- orthorhombic MgCa2PAs in #36: r2SCAN meta-GGA volume 24.5 Å³ per atom
- tetragonal ZnLiPSe4 in #82: EV93 relative permittivity εr (electronic contribution, averaged over directions) 5.410, static refractive index n(0) averaged over directions 2.326
- rhombohedral InSbNAs in #160: r2SCAN meta-GGA volume 22.4 Å³ per atom
- HfSnSe2Te2 in P3m1: optB88-vdW volume 30.1 Å³ per atom
- HfSc3Ta4Ga4 in I4mm, -4.5% uniaxial strain along [100]: SevenNet-0 (machine-learned potential) volume 19.2 Å³ per atom
- K2YO6I in Fm-3m, +1% biaxial strain in the (001) plane: rVV10 (remark: without LO-TO splitting) highest-frequency Γ mode without LO–TO splitting 729 cm^-1
- orthorhombic Ge3SeTe2 in #71: WC (remark: doubtful: the gap is so narrow that the bands may be crossed or inverted) theoretical VBM–CBM gap 0.12 eV
- orthorhombic ordered VMo0.75W0.25 in #69: r2SCAN meta-GGA volume 14.4 Å³ per atom
- La2PtAl3 in R-3m: BEEF-vdW (remark: without LO-TO splitting) highest-frequency Γ mode without LO–TO splitting 302 cm^-1
- rhombohedral ordered Zn0.5Cd0.5Se0.5Te0.5 in #160: rMS-RPBEl volume 29.3 Å³ per atom
- Ag5Sn in C2, -3% biaxial strain in the (100) plane: DFT (PBEsol) (remark: doubtful) strain energy 13.37 meV atom⁻¹
- tetragonal ordered Zn2SbI0.5Br0.5 in #82, keeping the Zn4As2IBr lattice: r2SCAN meta-GGA theoretical lowest direct band-gap energy E_dir 1.730 eV
- Ta3WCN3 in Pm: DFT (PBEsol) cell length a 5.060 angstrom, unit-cell parameter b 2.920 angstrom, c-axis length 5.723 angstrom, density 15.33 g cm⁻³, average nearest-neighbor distance ⟨dNN⟩ 2.192 angstrom, lattice parameter β (conventional cell) 90.01 deg
- rhombohedral VTa2C2 in #166: DFT (PBEsol) volume 11.7 Å³ per atom
- hexagonal ScSeH in #187: r2SCAN meta-GGA theoretical lowest direct band-gap energy E_dir 1.069 eV
- Y2O2Te in I4/mmm, at 5 GPa: DFT (PBEsol) volume 17.7 Å³ per atom
- TiZnIn2 in P4/mmm, on the lattice of ScZnIn2: r2SCAN meta-GGA bulk resistivity at room temperature 15.8 μΩ·cm
- rhombohedral Ga7P4N3 in #160: r2SCAN meta-GGA theoretical VBM–CBM gap 0.00 eV
- orthorhombic Zn2CdSSe2 in #44: PBE0 theoretical VBM–CBM gap 2.74 eV
- monoclinic SrGe5Te6 in #12: PET-OMat-S (machine-learned potential) enthalpy of formation -0.31 eV per atom
- orthorhombic InLaO3: AM05 volume 14.0 Å³ per atom; vs measured: volume = 13.97 Å³/atom (295 K, diffraction)
- tetragonal Cu2Pt3W in #123: PET-OMAD-S (machine-learned potential) compression modulus 221 GPa
- monoclinic In2TlNaCl4 in #10: DFT-LDA (remark: doubtful: it includes the strain energy of another functional's geometry) enthalpy of formation -1.12 eV per atom
- tetragonal ordered Ge0.75Si0.25 in #115, at a pressure of 8 GPa: PET-OMat-S (machine-learned potential) volume 20.7 Å³ per atom